Calculated properties

Calculations on C2GePb3 in I-4m2 with r²SCAN yield a volume of 21.4 Å3/atom. Calculations on ordered Ge0.9Si0.1 in R3m (ε_[11-20] = -2%, uniaxial) with LDA yield a volume of 21.6 Å3/atom. Calculations on ordered Hf0.5Zr0.5Se2 in I-4m2 with AM05 yield a volume of 25.7 Å3/atom. With SevenNet-l3i5 (machine-learned potential), we obtain for lithium bismuthate in R-3c a volume of 12.6 Å3/atom. With PBE+U, we obtain for GdTlW2O8 in C2/c a volume of 14.3 Å3/atom. Calculations on CoNi3Si8 in Cmmm with MACE-MPA-0 (machine-learned potential) yield a volume of 13.3 Å3/atom. Calculations on cobalt monoaluminide in R-3m (biaxial ε∥ = -1%, (0001) plane) with MACE-MPA-0 (machine-learned potential) yield a volume of 12.0 Å3/atom. With PBEsol, we obtain for 4H-carborundum in P63mc (P = 5 GPa) a volume of 10.1 Å3/atom. Experiment gives SiC (R3m) at ambient pressure a volume of 10.35 Å³/atom (diffraction). With GFN1-xTB (tight binding), we obtain for SnSi5Ge6 in C2 a volume of 23.7 Å3/atom. Calculations on BiSbSc6 in P-6m2 with RPBE yield a volume of 24.0 Å3/atom. With r²SCAN, we obtain for FeSbI in Pmn21 a volume of 22.3 Å3/atom. Calculations on S2SeZn3 in P3m1 with PET-MAD-S 1.6 (machine-learned potential) yield a volume of 20.6 Å3/atom. Calculations on 4H-tin(IV) sulfide with LDA yield a volume of 21.6 Å3/atom. With SevenNet-l3i5 (machine-learned potential), we obtain for RbScRu2O6 in I-42m a volume of 12.0 Å3/atom. Calculations on Nb in Im-3m (at 12 GPa) with PBE yield a volume of 17.0 Å3/atom. Experiment gives Nb (Im-3m) at ambient pressure a volume of 18.07 Å³/atom (diffraction). With PET-OMat-S (machine-learned potential), we obtain for silver chromium diselenide in R-3m a volume of 20.2 Å3/atom. As measured, AgCrSe2 (R3m) has a volume of 20.66 Å³/atom (4 K, diffraction). Calculations on FeNiRu2 in C2/m with PBEsol yield a volume of 12.1 Å3/atom. With PBE+D3, we obtain for delta-AlHO2 in Pmn21 a volume of 7.1 Å3/atom. In the lab, it shows a volume of 7.05 Å³/atom (diffraction). Calculations on TaC in F-43m with PBE yield a volume of 13.9 Å3/atom. As measured, TaC (Fm-3m) has a volume of 11.04 Å³/atom (diffraction). Calculations on NbPtS4 in C2/m with PBE+D3(BJ) yield a volume of 18.8 Å3/atom. With PET-OMat-S (machine-learned potential), we obtain for CoFeNiPt in Pmmm (ε_[010] = -1.5%, uniaxial) a volume of 12.4 Å3/atom. Calculations on AsCCaN in R3m with RPBE+SOC yield a volume of 23.7 Å3/atom. Calculations on L10 NiZn in P4/mmm (biaxial ε∥ = -1.6%, (001) plane) with PBE yield a volume of 12.0 Å3/atom. Experiment gives unstrained NiZn (P4/mmm) a volume of 12.19 Å³/atom (diffraction). With LDA, we obtain for N4NbTa2V in P3m1 (P = 6 GPa) a volume of 11.8 Å3/atom.